How well do first-principles methods describe PrOCl (P4/nmm)?

Lattice constant c
- calculated, DFT (LDA): 6.682 Å
- calculated, DFT-PBEsol: 6.717 Å
- lab: 6.799 Å
- lab: 6.79 Å (PbFCl type)
- lab: 6.802 Å (PbFCl type, 298 K)
- lab: 6.81 Å (PbFCl type)

Formation energy
- calculated, DFT (LDA): -3.288 eV/atom
- calculated, SevenNet-0 (machine-learned potential): -3.084 eV/atom
- lab: -1014 kJ/mol, or -3.502 eV/atom (formation enthalpy, powder, average of published experimental values)
- lab: -242 kcal/mol, or -3.5 eV/atom (formation enthalpy, 298 K)
- lab: -1014 kJ/mol, or -3.503 eV/atom (formation enthalpy, 298 K)

Lattice constant a
- calculated, DFT (LDA): 3.917 Å
- calculated, DFT-PBEsol: 3.986 Å
- lab: 4.051 Å (PbFCl type, 298 K)
- lab: 4.053 Å
- lab: 4.04 Å (PbFCl type)

Volume
- calculated, SevenNet-0 (machine-learned potential): 19.4 Å³/atom
- calculated, DFT (LDA): 17.09 Å³/atom
- calculated, DFT-PBEsol: 17.78 Å³/atom
- calculated, PET-OMat-S (machine-learned potential): 19.3 Å³/atom
- lab: 18.63 Å³/atom (diffraction)